First-principles data

Formula, Symmetry, System, Method, Theoretical band gap [eV], expt.
Ag2HgO2, I4/mmm, -, HSE06 hybrid DFT, 0.00, -
Nb3WSi2, C2, -, GGA-PBE, 0.00, -
WC-type MoN, P-6m2, -, SCAN, 0.00, "MoN (phase not stated): band gap 0 eV (a metal, no gap)"
PtNi3Al4, P4/mmm, -, AM05, 0.00, -
CaMg2Al2, Cm, -, GGA-PBEsol, 0.00, -
Cd3SnSe3Te, P3m1, fixed Cd3ZnSe3Te cell, GGA-PBEsol, 0.44, -
ReSTe, P3m1, -, GGA-PBE, 0.00, -
GeSSe, P3m1, -, rSCAN, 0.18, -
La2CrO6, I-42m, -0.5% biaxial strain in the (001) plane, r2SCAN meta-GGA, 2.50, "unstrained La2CrO6 (C2/c): band gap 2.39 eV (powder, diffuse reflectance absorption edge)"
BeCd4Zn3Te8, Pm, +2% biaxial strain parallel to (100), PBE0@PBE, 2.50, -
YAlO3, Cm, -, GGA-PBE, 3.60, -
ordered Cd0.2Zn0.8Se, I-4m2, -, HSEsol, 1.87, "Cd0.2Zn0.8Se (alloy, zincblende, F-43m): band gap 2.37 eV (film, 300 K, spectroscopic ellipsometry)"
CaOsS3, Pm-3m, -, GGA-PBEsol, 0.00, -
BeAu4Se6, R-3m, -, GGA-PBE, 0.00, -
MgGeO2, P4/nmm, -, rVV10, 0.99, -
Zn2AsI, R3m, -, PBE+D3(BJ), 0.36, -